First-principles data

1. Ca2AgInTe4 [I-42m, No. 121]: PET-MAD-S 1.6+D3(BJ) (machine-learned potential) bulk modulus 35 GPa
2. MgLa2GeO6 [R-3, No. 148], ε_[11-20] = +1%, uniaxial: PET-OMAD-S (machine-learned potential) energy relative to the unstrained cell 0.475 meV/atom, uniaxial stress, positive in tension 0.688 GPa
3. NaLuS2 [R-3m, No. 166], (0001)-plane biaxial strain: -3%: DD-RSH-CAM theoretical band gap 3.7 eV
4. LaRh2AsP [I4mm, No. 107]: DFT (PBEsol) bulk modulus 113 GPa
5. TiRuNiZn [Pmmm, No. 47], keeping the ScRuNiZn lattice: DFT-LDA mean Fermi velocity 3.395 10⁵ m/s, largest spin moment on one atom 0.000 μB
6. ordered Ge0.25Si0.75O2 [Cmmm, No. 65]: PBEsol0 theoretical band gap 6.9 eV
7. InGaAl2Sb4 [Cm, No. 8]: HSE06 hybrid DFT volume 31 Å³ per atom
8. CdInSbSe [R3m, No. 160]: DFT (PBEsol) volume 32 Å³ per atom
9. C49 TiSi2 [Cmcm, No. 63], (100)-plane biaxial strain: +1%: HISS density of states within about 0.2 eV of the Fermi level 0.185 states/eV per atom, energy relative to the unstrained cell 2.714 meV/atom, mean in-plane stress, positive in tension 3.110 GPa
10. Ga5AlAs4Bi2 [P3m1, No. 156]: CAM-B3LYP+SOC (remark: doubtful: the cell isn't fully relaxed) volume 26 Å³ per atom
11. Ba3In2As3P [C2, No. 5], under 4 GPa: PET-OMat-S (machine-learned potential) volume 30 Å³ per atom
12. InGa2N2As [P3m1, No. 156], (10-10)-plane biaxial strain: +3.6%: DFT-LDA density of states within about 0.2 eV of the Fermi level 0.108 states/eV per atom
13. cotunnite (PbCl2) [Pnma], at 4 GPa: r2SCAN meta-GGA bulk modulus 54 GPa; vs lab value: PbCl2 (Pnma) at ambient pressure: bulk modulus 34 GPa
14. GaVO4 [Cmcm, No. 63]: r2SCAN meta-GGA lattice constant a 5.577 Å, lattice constant b 8.193 Å, lattice constant c 6.017 Å, density 4.462 g/cm³, mean distance to the nearest neighbour 1.747 Å
15. ScHfRhZn [P4mm]: HSE06 hybrid DFT (remark: doubtful) density of states within about 0.2 eV of the Fermi level 0.598 states/eV per atom, mean Fermi velocity 3.569 10⁵ m/s
16. As2SeSCl2 [Pm]: vdW-DF3-opt2 (remark: doubtful: the cell and its end members may not have kept one structure) energy of mixing from AsSCl and AsSeCl in the P21/m structure 1.730 meV/atom
17. GaAl3N2P2 [P3m1, No. 156], (0001)-plane biaxial strain: +4.5%: r2SCAN meta-GGA volume 16 Å³ per atom
18. ZrSi2C3 [Pmm2]: PET-OMAD-S (machine-learned potential) formation energy 0.0 eV per atom
19. Y4SbP2Se [P2/m, No. 10]: r2SCAN meta-GGA density 5.165 g/cm³, mean distance to the nearest neighbour 2.872 Å, lattice constant a 7.116 Å, lattice constant b 4.108 Å, lattice constant c 7.200 Å, β of the conventional cell 109.2 °
20. La2AlInO6 [R-3]: SCAN+rVV10 (remark: doubtful) hole mass (harmonic mean over directions) 1.533 m_e
21. CoPd5 [P-62m, No. 189], (10-10)-plane biaxial strain: +1.5%: PET-OMat-S (machine-learned potential) (remark: without LO-TO splitting) highest zone-center phonon 202 cm⁻¹
22. B2Al4N5P [P3m1]: HSE06 hybrid DFT volume 10 Å³ per atom
23. GeHfO4 [P21/c]: r2SCAN meta-GGA density 8.028 g/cm³, mean distance to the nearest neighbour 1.916 Å, lattice constant a 5.499 Å, lattice constant b 4.644 Å, lattice constant c 5.489 Å, β of the conventional cell 111.6 °
24. CdCoNiPb [F-43m]: r2SCAN meta-GGA density of states within about 0.2 eV of the Fermi level 0.385 states/eV per atom, mean Fermi velocity 5.962 10⁵ m/s, spin polarisation near the Fermi level -22.15 %, largest spin moment on one atom 1.641 μB
25. MoAs2 [C2/m, No. 12]: r2SCAN meta-GGA lattice constant a 9.071 Å, lattice constant b 3.325 Å, lattice constant c 7.740 Å, density 8.023 g/cm³, mean distance to the nearest neighbour 2.544 Å, β of the conventional cell 119.4 °; vs lab value: a = 9.062, b = 3.296, c = 7.715 Å (monoclinic OsGe2-type, C12/m1 setting, powder XRD, on the paper's own axes)
26. Ca2CuZn [R3m, No. 160]: r2SCAN+D3(BJ) formation energy -0.1 eV per atom
27. fluorite-type AuIn2, +1.6% strain along [111], no Poisson relaxation: HISS (remark: without LO-TO splitting) highest zone-center phonon 119 cm⁻¹
28. InBiTa2O8 [P-1, No. 2]: WC theoretical band gap 3.0 eV
29. ordered Si0.4Ge0.6 [R3m, No. 160]: DFT (PBEsol) formation energy 0.0 eV per atom
30. Pb2ZrTiO6 [Cm, No. 8], -4.5% biaxial strain parallel to (010), zero out-of-plane strain: MACE-MPA-0 (machine-learned potential) (remark: without LO-TO splitting) highest zone-center phonon 825 cm⁻¹
31. Ta2HfVN4 [P4mm]: DFT (PBEsol) bulk modulus 320 GPa
32. ZrPdAl [P6_3/mmc, No. 194], keeping the ZrNiAl lattice: r2SCAN meta-GGA resistivity from phonons at 300 K (in the basal plane) 33.63 μΩ cm, resistivity from phonons at 300 K (along c) 16.48 μΩ cm, electron-phonon coupling constant λ 0.490, electrons' mean free path at 300 K 6.089 nm